First-principles data

Compound & Space group & System & experimental value & Theory & Remark & Result \\
\hline
KBa3Ru2O9 & P63/mmc & neutral oxygen self-interstitial (O_{i}), 30-site supercell, all Δμ = 0 relative to the elemental phases & - & GGA-PBE & - & formation energy E_f 0.22 eV \\
ScGaSb2 & R-3m & Zn substituting for Ga, 25% Zn & - & GGA-PBEsol & - & cell length a 3.840 Å; ⟨d_NN⟩ (dopant site, 6-fold coordination) 2.823 Å; change in cell volume per atom -1.009 % \\
InGaSeTe & R3m & freestanding sheet, layer number N = 1 & - & PBE+D3(BJ) & - & hole conductivity effective mass (directional harmonic mean) 3.606 m_e \\
Mg2CdZnO4(010) surface & Amm2 & film 12.0 angstroms in thickness & - & GGA-PBE & - & ionization energy 5.46 eV \\
Nb2W2S7Se & P3m1 & neutral S vacancy (site 4 of 7), 36-atom cell, from the pure elements & - & DFT-LDA & doubtful: it includes the strain energy of another functional's geometry & formation energy E_f 4.10 eV \\
ScIn3O6 & R3 & - & - & GGA-PBEsol & - & formation enthalpy -2.14 eV/atom \\
Ge4Si3C & P3m1 & - & - & GGA-PBEsol & - & density of states N(E) averaged over approximately E_F ± 0.4 eV 0.120 states/eV per atom \\
ilmenite-type zinc metatitanate & - & neutral oxygen self-interstitial (O_{i}), 40-site supercell, all Δμ = 0 relative to the elemental phases & - & AM05 & doubtful: it includes the strain energy of another functional's geometry & formation energy E_f 1.65 eV \\
rutile titanium dioxide & P42/mnm & vanadium-on-titanium substitution, 1 out of 8 & - & GGA-PBEsol & - & net spin magnetization integrated over the cell 1 μ_B; maximum site-projected spin moment 0.787 μ_B \\
BiAsFeAlO6 & R3 & - & - & GGA-PBE & - & formation enthalpy -1.52 eV/atom \\
Ga3AsBi2 & Imm2 & - & - & PET-MAD-S 1.6 (machine-learned potential) & - & formation enthalpy -0.13 eV/atom \\
Ca8Bi4SO & Cmmm & - & - & PBEsol+D3(BJ) & - & cell volume per atom 27.0 Å3/atom \\
antimony(III) telluride (Sb2Te3) & - & phosphorus-on-tellurium substitution (PTe) (3-fold site) in a sheet, 8.33% P substitution & - & GGA-PBE & doubtful & net spin magnetization integrated over the cell 0.118 μ_B; maximum site-projected spin moment 0.009 μ_B \\
Hf5VC2N4 & Cm & tantalum-on-hafnium substitution (Ta_{Hf}) (site 3 of 5), 1 out of 15 & - & r²SCAN & doubtful: it includes the strain energy of another functional's geometry & substitutional energy 2.30 eV \\
Ga2TeSe & P-3m1 & freestanding sheet, 4L & - & PET-OMat-S+D3(BJ) (machine-learned potential) & - & cleaving energy 0.35 J/m^2 \\
Re3Ni & - & slab cut parallel to the (0001) plane, thickness ≈ 9 Å & - & GGA-PBE & - & cell length a 5.407 Å; average nearest-neighbor distance 2.590 Å; thickness between the outermost atoms 6.495 Å \\
YbBiSb & Amm2 & lead-on-antimony substitution (PbSb) (next to 4 Bi, 2 Sb and 6 Yb), 1 out of 12 & - & SevenNet-0 (machine-learned potential) & - & substitutional energy 0.31 eV \\
HP3-silicon disulfide(110) surface & - & film 11.4 angstroms in thickness & - & GGA-PBE & - & EA 4.30 eV \\
NbSe2 & P63/mmc & sheet, 3 layers & - & PBE+D3(BJ) & - & cleaving energy 0.58 J/m^2 \\
SnSiO4 & Cmmm & (010) surface, 9.6 Å film & - & GGA-PBE & doubtful: it includes the strain energy of another functional's geometry & surface formation energy 1.18 J/m^2 \\
wurtzite AlAs & P63mc & S substituting for As, 1 in 18 & - & DFT-LDA & doubtful & net spin magnetization integrated over the cell 0.000 μ_B; maximum site-projected spin moment 0.000 μ_B \\
titanium phosphide (TiP) & P63/mmc & - & - & DFT-LDA & - & density of states N(E) averaged over approximately E_F ± 0.2 eV 0.358 states/eV per atom \\
B1 silver chloride(001) surface & - & film 10.9 angstroms in thickness & - & GGA-PBEsol & - & surface formation energy 0.19 J/m^2 \\
TiTaRu2 & P4/mmm & - & - & DFT-LDA & - & density of states N(E) averaged over approximately E_F ± 0.2 eV 0.787 states/eV per atom; average band velocity magnitude at E_F 3.443 10⁵ m/s \\
Ni3InBi & P-6m2 & neutral vacant bismuth site (VBi), 30-site supercell, all Δμ = 0 relative to the elemental phases & - & GGA-PBE & doubtful & formation energy E_f 0.43 eV \\
AuBi2 & Fm-3m & (111) surface, 12.3 Å film & - & r2SCAN+D4 & - & E_vac − E_F 4.11 eV \\
Al3NPAs & Imm2 & neutral arsenic self-interstitial (As_{i}), 30-atom simulation cell & - & GGA-PBEsol & - & net spin magnetization integrated over the cell 0.996 μ_B; maximum site-projected spin moment 0.208 μ_B \\
aluminium chloride (AlCl3) & C2/m & - & - & r2SCAN+D3(BJ) & - & conduction-band effective mass 0.96 m_e \\
CdScInSe4 & P222 & - & - & GGA-PBE & - & crystal density 4.579 g/cc; average nearest-neighbor distance 2.618 Å; cell length a 5.895 Å; lattice constant b 5.967 Å; cell length c 6.063 Å; mean nearest-neighbour (NN) distance of indium for a coordination number of 4 2.636 Å \\
CaBi2(110) surface & Cmcm & film 9.1 angstroms in thickness & - & DFT-LDA & doubtful: it includes the strain energy of another functional's geometry & surface formation energy 0.67 J/m^2 \\
zircon-type hafnium silicate & - & - & a = 6.571, c = 5.972 Å (zircon-type tetragonal, ceramic, 300 K, X-ray diffraction), density = 6.97 g/cm³ (hafnon, calculated from X-ray cell, synthetic) & GGA-PBE & - & cell length a 6.646 Å; cell length c 6.014 Å; crystal density 6.766 g/cc; average nearest-neighbor distance 1.722 Å; minimum interatomic distance 1.638 Å \\
VCrTe3 & R-3 & - & - & HSE & - & computed band-gap energy 0.00 eV \\